We ran r2SCAN on CeLiNp2Se4 (P2/m) and found that its net magnetic moment is 1.26 μB per atom. We ran r2SCAN on Al3BaIr (Pm-3m) and found that its formation energy is -0.55 eV per atom. When CLi2O7PTl (P2_1/m) is calculated with r²SCAN shifted to the HSE06 gap, the refractive index at 589 nm (along b) is 1.69, the refractive index at 589 nm (nearly perpendicular to the bc plane) is 1.73 and the refractive index at 589 nm (at 5° from c) is 1.80. When AgCuCdSiSe4 (I-4) is calculated with r2SCAN, the bulk over shear modulus is 3.09, the longitudinal sound speed is 4.00 km/s, the transverse sound speed is 1.90 km/s, the mean sound speed is 2.14 km/s, the Debye temperature is 221 K and the minimum lattice thermal conductivity is 0.52 W/(m K). We ran r2SCAN on Co2InLa6 (C2/m) and found that its absorption of a small sphere in water (400 to 700 nm) is 15 μm²/μm³ and its absorption of a small sphere in water (700 to 1350 nm) is 4.4 μm²/μm³. We ran r2SCAN on Ca2Au3 (Immm) and found that its nearest neighbours (Au–Au) is 2.78 Å and its nearest neighbours (Ca–Au) is 3.03 Å. When Ag5O4PTe (P4/nmm) is calculated with r²SCAN shifted to the HSE06 gap, the refractive index at 589 nm (across c) is 2.83 and the refractive index at 589 nm (along c) is 2.65. We ran r²SCAN+U+rVV10 on W2NCl8 (P-1) and found that its electron density of states mass is 6.0 m_e, its effective density of conduction states at 300 K is 3.7e+20 per cm³, its distance to the next conduction band of its spin is 0.30 eV, its distance to the conduction bottom of the other spin is 0.45 eV, its hole mass is 3.7 m_e and its hole density of states mass is 3.9 m_e. We ran r2SCAN on NaO5PbTa (C2/c) and found that its electron mass (along b) is 0.30 m_e, its electron mass (at 4° from [101]) is 0.32 m_e and its electron mass (at 2° from [10−1]) is 0.61 m_e. We ran r2SCAN on Mn2Na4O5 (Fddd) and found that its mean spins with what they induce (Mn) is 3.83 μB. When MgPt6Sn (P4/mmm) is calculated with r2SCAN, the colour CIELAB (L*) is 83, the colour CIELAB (a*) is -3, the colour CIELAB (b*) is -2 and the colour CIELAB (C*) is 4. When AuCa2NRh (P4/mmm) is calculated with r2SCAN, the absorption of a small sphere in water (400 to 700 nm) is 30 μm²/μm³ and the absorption of a small sphere in water (700 to 1350 nm) is 3.8 μm²/μm³. We ran r2SCAN on Rh8Pt2Sn (C2/m) and found that its electrons per atom (filled shells, Rh 4d) is 8.2, its band centre from the Fermi level (filled shells, Rh 4d) is -2.85 eV, its electrons per atom (filled shells, Pt 5d) is 8.8, its band centre from the Fermi level (filled shells, Pt 5d) is -3.82 eV, its electrons per atom (filled shells, Sn 5s) is 1.3 and its band centre from the Fermi level (filled shells, Sn 5s) is -8.84 eV. When RbSnCl3 (Pnma) is calculated with r²SCAN+rVV10, the mean Bader charge (Rb) is 0.87 e, the mean Bader charge (Sn) is 1.29 e and the mean Bader charge (Cl) is -0.72 e. We ran r2SCAN on B4Pt4Sr (I4/m) and found that its electrons per atom (filled shells, Pt 5d) is 8.8, its band centre from the Fermi level (filled shells, Pt 5d) is -4.76 eV, its electrons per atom (filled shells, B 2p) is 2.5 and its band centre from the Fermi level (filled shells, B 2p) is -5.07 eV. We ran r2SCAN on AcAuMg2 (Cmcm) and found that its interband ε2 (0.5 eV) is 56, its interband ε2 (0.75 eV) is 46, its interband ε2 (1 eV) is 32, its interband ε2 (1.25 eV) is 27, its interband ε2 (1.5 eV) is 28 and its interband ε2 (2 eV) is 25. Experiment gives Al2Ru (orthorhombic TiSi2 type, Fddd) a Debye temperature of 520 K (ceramic, from elastic constants, ultrasonic pulse echo). We ran r2SCAN on Al2Ru (I4/mmm) and found that its bulk over shear modulus is 1.33, its longitudinal sound speed is 7.69 km/s, its transverse sound speed is 4.71 km/s, its mean sound speed is 5.20 km/s, its Debye temperature is 647 K and its minimum lattice thermal conductivity is 1.7 W/(m K). When CuS2SrTeY (Cmcm) is calculated with r²SCAN+rVV10, the field gradient Vzz (Sr) is -3.23 ×10²¹ V/m², the field gradient's asymmetry (Sr) is 0.53, the quadrupole coupling size (Sr) is 23.8 MHz, the highest NQR line (Sr) is 3.88 MHz, the field gradient Vzz (Y) is 3.66 ×10²¹ V/m² and the field gradient's asymmetry (Y) is 0.71. We ran r²SCAN+U on Bi2CeO4Te (P4/mmm) and found that its states at the Fermi level per eV per atom of its element (Te 5p) is 0.24. When CoCsHfS3 (P2_1/m) is calculated with r2SCAN, the formation energy is -1.44 eV per atom. When C2Eu (I4/mmm) is calculated with r2SCAN, the unscreened plasma energy of free electrons is 1.36 eV, the least unscreened plasma energy over polarisations is 1.09 eV, the lowest plasmon is 12.05 eV, the sunlight absorbed by an opaque piece is 67 %, the daylight through a 10 nm film is 81 % and the width of hyperbolic range is 0.00 eV. We ran r²SCAN+rVV10 on C11H8AgN3O3S (P-1) and found that its energy above hull is 323 meV/atom, its cohesive energy is 5.02 eV/atom and its density is 2.18 g/cm³. When Mn2PtTi3 (P4/mmm) is calculated with r2SCAN, the shear modulus is 83.3 GPa, the Young's modulus is 219 GPa, the Poisson ratio is 0.32, the density is 8.97 g/cm³, the hydrostatic bulk modulus is 201 GPa and the universal anisotropy index is 0.43. We ran r²SCAN+U on Sr2La2CuMnO8 (C2/m) and found that its net magnetic moment is 0.00 μB per atom.